First-principles data

When neutral hydrogen at an interstitial site in trigonal CaInVF6 (P312) (supercell of 27 atoms) is calculated with r²SCAN, the theoretical energy separation between the highest filled and lowest empty states is 0.000 eV. We ran MS1 on the (10-10) surface of Hf6ZnSn2 (P-62m) (19.8 Å film) and found that its average DOS within approximately ±0.2 eV of the Fermi level is 0.936 states/eV per atom. When neutral hydrogen at an interstitial site in monoclinic WAl3 (C2/m) (supercell of 32 atoms) is calculated with EV93, the average DOS within approximately ±0.4 eV of the Fermi level is 0.196 states/eV per atom. We ran r2SCAN+rVV10 on the (100) face of tetragonal Ti2Co (I4/mcm) (thickness t = 11.6 Å) and found that its WF is 3.1 eV. We ran HSE on the (100) face of tetragonal In2AlAsSb2 (I-4m2) (thickness t = 8.8 Å) and found that its theoretical electronic band gap is 1.3 eV. When the (0001) face of hexagonal RbMo3Se3 (P63/m) (thickness t = 8.9 Å) is calculated with HISS+SOC, the E_vac − E_CBM is 4.1 eV. We ran PET-OMat-S (machine-learned potential) on Heusler ZrNi2Ga and found that its volume is 14 Å^3/atom. When it is measured, the volume is 14.21 Å³/atom (diffraction). We ran HSE on the neutral sulfur vacancy (site 2 of 3) in monoclinic Y6BS5 (C2/m) (supercell of 36 atoms) and found that its average DOS within approximately ±0.4 eV of the Fermi level is 0.291 states/eV per atom. When an indium substitutional on aluminum (next to 6 Al, 3 Co, 2 Ni and 3 Rh) in trigonal RhCoNiAl3 (P3m1) (with 5.56% indium) is calculated with GGA-PBEsol, the unit-cell parameter a is 4.114 Å, the length of lattice vector c is 5.052 Å, the average bond length at the dopant site (14 nearest neighbors) is 2.741 Å and the volume change per atom is 1.590 %. We ran r2SCAN+rVV10+SOC on a molybdenum substitutional on tantalum (site 3 of 3) in rhombohedral Ta3WO6 (R3) (1 out of 12) (remark: doubtful: the cells may differ in a second way, such as a distortion that only some of them made, so their differences needn't come from the stated change) and found that its average DOS within approximately ±0.4 eV of the Fermi level is 0.293 states/eV per atom. When the neutral scandium vacancy (next to 2 Co and 6 Ru) in orthorhombic Sc6Ru5Co (Immm) (supercell of 24 atoms) is calculated with AM05, the average DOS within approximately ±0.4 eV of the Fermi level is 1.103 states/eV per atom. We ran rigid-ion Morse (force field) on Sr8Si3GeO16 (P1) and found that its Hill-averaged shear modulus GH is 34.89 GPa, its modulus of elasticity (Hill average) is 90.14 GPa, its maximum phonon frequency at Γ (simulation cell) is 895.4 cm⁻¹, its ΔH_mix relative to Sr2SiO4 (P21/c) and Sr2GeO4 (P21/c) is 2.291 meV/atom, its ν (Hill average) is 0.292 and its vL (polycrystal) is 5.170 km/s. We ran r2SCAN+D3(BJ) on monoclinic Pd3NiSe8 (C2/m) and found that its average DOS within approximately ±0.4 eV of the Fermi level is 0.393 states/eV per atom. We ran PET-OMAD-S (machine-learned potential) on a lanthanum substitutional on barium in hexagonal BaRh3Ge2 (P6/mmm) (1 out of 6) and found that its substitutional energy is -1.2 eV. We ran HSE on the (001) face of orthorhombic Pt6Cu5As (Immm) (thickness t = 11.8 Å) and found that its theoretical electronic band gap is 0.0 eV. We ran MS1 on a two-dimensional structure of Bi2Te3 (bismuth(III) telluride) and found that its E_vac − E_CBM is 4.2 eV. We ran PBEsol+D3 on the (110) face of tetragonal BeH2 (beryllium hydride) (I-42d) (thickness t = 13.9 Å) and found that its ionization potential is 7.3 eV. We ran GGA-PBEsol on the (010) face of monoclinic TaRuSi (P21/m) (thickness t = 7.4 Å) and found that its average DOS within approximately ±0.2 eV of the Fermi level is 0.768 states/eV per atom. When W substituting for Mo (site 2 of 2) in ZrMo3S8 (P-6m2) (1 in 9) is calculated with r2SCAN+D3(BJ), the unit-cell parameter a is 3.263 Å, the length of lattice vector c is 24.62 Å, the average bond length at the dopant site (6 nearest neighbors) is 2.417 Å and the volume change per atom is 0.006 %. When Ir substituting for In (site 2 of 2) in epsilon-InSe (P-6m2) (1 in 16) is calculated with HSE06+D3(BJ) (remark: doubtful: it includes the strain energy of another functional's geometry), the substitutional energy is 3.3 eV. We ran GGA-PBEsol on rhombohedral NiIn2SnO6 (R3) and found that its maximum local spin moment is 1.550 μ_B. We ran HSE on the (10-10) face of hexagonal RbNiBr3 (rubidium nickel tribromide) (P63/mmc) (thickness t = 6.3 Å) (remark: not the ground state) and found that its E_vac − E_CBM is 2.8 eV. We ran HSE on the (110) surface of Sc4Zr5 (I4/mmm) (20.2 Å film) and found that its average DOS within approximately ±0.2 eV of the Fermi level is 0.974 states/eV per atom. When a (010) surface slab of Nb3Ru (roughly 9 Å in thickness, corresponding to a {110} face of the cubic parent) is calculated with HSE, the WF is 4.5 eV. When a neutral tin-on-lead antisite defect (site 1 of 2) in orthorhombic Pb3SnS4 (Pmn21) (32-atom cell, chemical potentials of the pure elements) is calculated with r²SCAN, the formation enthalpy is 0.5 eV. We ran HSE on the (001) face of orthorhombic TaW5Mo6 (Immm) (thickness t = 13.4 Å) and found that its WF is 4.7 eV. We ran GGA-PBEsol on a zinc substitutional on magnesium in cubic Ba2MgRuO6 (Fm-3m) (1 out of 4) (remark: not the ground state) and found that its substitutional energy is 3.0 eV. We ran GAM on the (100) face of tetragonal HfTiNiSi2 (I-4m2) (thickness t = 3.8 Å) and found that its WF is 3.3 eV. We ran r²SCAN on the (110) face of tetragonal BaSr2Zn (P4mm) (thickness t = 5.7 Å) and found that its specific surface energy is 0.4 J m-2. When KAsF6 (C2/m) is calculated with GGA-PBEsol (remark: doubtful), the harmonic average of the effective mass of holes over crystal directions is 8.031 mₑ. When the (0001) face of trigonal Mn2Ga2Sn (P-3m1) (thickness t = 14.9 Å) is calculated with GGA-PBEsol, the avg. NN distance rNN is 2.511 Å, the separation of the film's two opposite outermost atomic planes is 13.65 Å and the minimum nearest-neighbour distance is 2.450 Å. We ran HSE on the (101) surface of Nb5IrRh4 (P4/mmm) (8.4 Å film) (remark: doubtful: it includes the strain energy of another functional's geometry) and found that its specific surface energy is 2.7 J m-2.